Computed values

* 3C-OsBaO3, at a pressure of 16 GPa: PBEsol min. optical phonon freq. at Γ (imag. as negative) 136.5 1/cm
* tetragonal Ni2MoMgC (space group #123): PET-OMat-S (machine-learned potential) atomic volume 12.3 Å³ per atom
* rhombohedral Zn3Cd2NiO6 (space group #146): PET-OMat-S (machine-learned potential) bulk modulus K 108 GPa
* LuInGa2N4 (space group I-4): HSE06 calculated minimum direct band gap 2.756 eV
* monoclinic indium niobate: r²SCAN ρ 6.218 g/cm³, average nearest-neighbor distance 1.955 Å, lattice parameter a 4.858 Å, b lattice parameter 5.798 Å, lattice constant c 5.153 Å, β (conventional cell) 91.02 deg; vs measured: a = 4.843, b = 5.771, c = 5.149 Å (powder X-ray diffraction at ambient conditions, on the paper's own axes)
* monoclinic Ni2Pt2Mn (space group #12): LDA (remark: not the ground state) mean density of states in a window of roughly ±0.2 eV centred on EF 1.580 states/eV per atom, spin polarization near the Fermi level -3.62 %, maximum site-projected spin moment 3.243 μ_B
* ilmenite cadmium metastannate: PBEsol (remark: without LO-TO splitting) highest Γ-point phonon frequency 596 1/cm
* HfZrAuCu (space group Cmm2): r²SCAN atomic volume 18.4 Å³ per atom
* tetragonal Co3V2 (space group #139), at a pressure of 8 GPa: PBEsol+SOC magnetic moment 0.37 μ_B/atom
* rhombohedral NaSbN2 (space group #166): PBEsol bulk modulus K 110 GPa
* bct indium, +2% [001] uniaxial strain: PBEsol resistivity–mean free path product in the basal plane 7.527 10⁻¹⁶ Ω m², ρλ figure of merit for c-axis transport 7.065 10⁻¹⁶ Ω m²
* monoclinic C6Br4O6Ru2 (space group #12), at a pressure of 0.5 GPa: rVV10 (remark: without LO-TO splitting) highest Γ-point phonon frequency 2086 1/cm